We ran MACE-MPA-0 (machine-learned potential) on HfNb3 (P2/m) (remark: without LO-TO splitting) and found that its top optical phonon is 161 cm-1.
When NiPtTe2 (P-3m1) (+0.75% [1-100] uniaxial strain) is calculated with PBEsol, the density of states within about 0.2 eV of the Fermi level is 0.648 states/eV per atom.
When As2Ga3P (Cc) ((010) in-plane biaxial strain of +0.75%) is calculated with PBE0@PBE, the computed band gap is 2.21 eV.
We ran PBEsol on Ca2O6ScV (I4/m) and found that its lattice constant a is 5.380 Å, its lattice constant c is 7.837 Å, its density is 3.984 g/cm³ and its mean distance to the nearest neighbour is 1.996 Å.
When GeO2Pb (Cm) is calculated with rev-vdW-DF2 (remark: doubtful), the mean electron mass is 0.54 m_e.
We ran r2SCAN on O4TaW (P-6m2) (remark: doubtful: it includes the strain energy of another functional's geometry) and found that its energy of formation is -2.23 eV/atom.
When antifluorite Cl6K2Pt (Fm-3m) is calculated with r2SCAN, the computed band gap is 2.06 eV.
When BCT-OZn ((001) in-plane biaxial strain of +3%) is calculated with PBEsol, the volume is 12.8 Å³/atom. As measured, unstrained OZn (P63mc) has a volume of 11.90 Å³/atom (298 K, diffraction).
We ran PET-OMat-S (machine-learned potential) on CoFe2MnNi8 (Pmm2) and found that its shear modulus (Hill average) is 91.79 GPa, its Young's modulus (Hill average) is 233.5 GPa, its Poisson's ratio (Hill average) is 0.272, its longitudinal speed of sound in a polycrystal is 5.813 km/s, its transverse speed of sound in a polycrystal is 3.254 km/s and its elastic Debye temperature is 483.5 K.
We ran LDA on O4SiTi (I41md) and found that its computed smallest direct gap is 1.488 eV.
We ran LDA on HfOTe (P-6m2) (in the PtOTe lattice) (remark: doubtful: a control may not isolate what it is meant to, or may not be quite as described) and found that its density of states within about 0.2 eV of the Fermi level is 0.061 states/eV per atom.
When AlN (F-43m) ((111) in-plane biaxial strain of +2%) is calculated with WC, the mean electron mass is 0.36 m_e.
We ran PET-OMat-S (machine-learned potential) on NiPt2Rh (P3m1) and found that its shear modulus (Hill average) is 52.97 GPa, its Young's modulus (Hill average) is 147.2 GPa, its elastic constant C11 is 353.5 GPa, its elastic constant C12 is 167.6 GPa, its elastic constant C13 is 158.8 GPa and its elastic constant C33 is 320.7 GPa.
When ordered Hf0.5Zr0.5O2 (P-4m2) (+3.6% [001] uniaxial strain) is calculated with PBEsol, the energy relative to the unstrained cell is 11.54 meV/atom and the uniaxial stress, positive in tension is 9.191 GPa.
When InGaO3 (C2/m) is calculated with HSE06@PBE, the computed band gap is 3.03 eV. In experiments on it, the band gap is 3.3 eV (β-Ga2O3 type, approximate).
We ran PBE on ordered Ca0.5Sr0.5ZrO3 (P4/mmm) (under 3 GPa pressure) and found that its volume is 14.1 Å³/atom.